Compound  Space group  System  Functional  VBM depth below vacuum [eV]  experiment
SnO2  Pbcn  (110) surface  r²SCAN+rVV10  7.33  SnO2 (rutile, P42/mnm): ionisation energy = 8.5 eV
CaSiAs2  I-42d  (110) surface  r2SCAN  4.30  -
Al1 Ca2 Cu1 O4(101) slab  P4/mmm  -  r2SCAN  3.92  -
KTaP2  I-42d  (001) surface  r2SCAN  3.77  -
Be4TeSe3  R3m  (11-20) surface  r²SCAN+rVV10  5.61  -
Al1 In1 O3(100) slab  Pnma  -  r2SCAN  7.60  -
N2 O3 Zr3(101) slab  C2/c  -  r2SCAN  5.15  -
Cd1 Ge3 O7(001) slab  C2  -  r2SCAN  7.29  -